stannite-type CZTS
functional: r2SCAN
lattice parameter a: 5.403 Å
lattice constant c: 10.85 Å
measured: a = 5.434, c = 10.856 Å (single crystal, single-crystal diffraction)

orthorhombic silver copper sulfide (Pnma), Mn$_{\mathrm{Cu}}$ defect, doped with 25% manganese
functional: PBE
lattice parameter a: 8.955 Å
lattice parameter b: 3.961 Å
lattice constant c: 6.711 Å
average distance from the impurity site to the 3 nearest atoms: 2.323 Å
relative change in volume per atom: 6.362 %

AgSbSeTe (P3m1)
functional: PBE
lattice parameter a: 4.235 Å
lattice constant c: 6.922 Å
mass per unit volume: 6.735 g/cm^3
mean NN distance: 2.953 Å
shortest interatomic distance: 2.924 Å

GeSi3O8 (Cmmm), N substituting for O (site 3 of 3), 1 in 32
functional: PBEsol
lattice parameter a: 5.991 Å
lattice parameter b: 6.040 Å
lattice constant c: 5.480 Å
average distance from the impurity site to the 3 nearest atoms: 1.839 Å
relative change in volume per atom: 0.406 %

InGaPAs (I212121), Cd substituting for In, 12.5% Cd
functional: r2SCAN
lattice parameter a: 5.773 Å
lattice parameter b: 5.776 Å
lattice constant c: 11.54 Å
average distance from the impurity site to the 4 nearest atoms: 2.591 Å
relative change in volume per atom: -0.177 %

trigonal WMoSTe$_{3}$ (P3m1), I$_{\mathrm{Te}}$ defect (site 3 of 3), doped with 8.33% iodine
functional: rev-vdW-DF2
lattice parameter a: 3.440 Å
lattice constant c: 13.58 Å
average distance from the impurity site to the 3 nearest atoms: 2.756 Å
relative change in volume per atom: -0.300 %

diamond cubic silicon (Fd$\bar{3}$m), Ge$_{\mathrm{Si}}$ defect, 1 in every 54 substituted
functional: r2SCAN
lattice parameter a: 5.445 Å
average distance from the impurity site to the 4 nearest atoms: 2.389 Å
relative change in volume per atom: 0.202 %

trigonal GaAlN$_{2}$ (P3m1)
functional: PBEsol
lattice parameter a: 3.146 Å
lattice constant c: 5.096 Å
mass per unit volume: 4.742 g/cm^3
mean NN distance: 1.909 Å
average bond length from N to its 4 closest atoms: 1.922 Å

rock-salt SnS (Fm-3m)
functional: PBE
lattice parameter a: 5.843 Å
mass per unit volume: 5.021 g/cm^3
mean NN distance: 2.921 Å
average bond length from Sn to its 6 closest atoms: 2.921 Å
measured: a = 5.8 Å (NaCl type, 298 K); SnS (orthorhombic, Pnma): density 5.08 g/cm³

Mn3Ge (Pm-3m), Si substituting for Ge, 12.5% Si
functional: PBEsol
lattice parameter a: 3.588 Å
average distance from the impurity site to the 12 nearest atoms: 2.515 Å
relative change in volume per atom: -0.486 %

trigonal Cd$_{5}$ZnO$_{6}$ (P$\bar{3}$m1)
functional: r2SCAN
lattice parameter a: 3.282 Å
lattice constant c: 16.19 Å

orthorhombic GeSi$_{7}$ (Amm2), Bi$_{\mathrm{Ge}}$ defect, 1 in every 4 substituted
functional: PBEsol
lattice parameter a: 3.892 Å
lattice parameter b: 7.779 Å
lattice constant c: 10.99 Å
average distance from the impurity site to the 4 nearest atoms: 2.636 Å
relative change in volume per atom: 1.688 %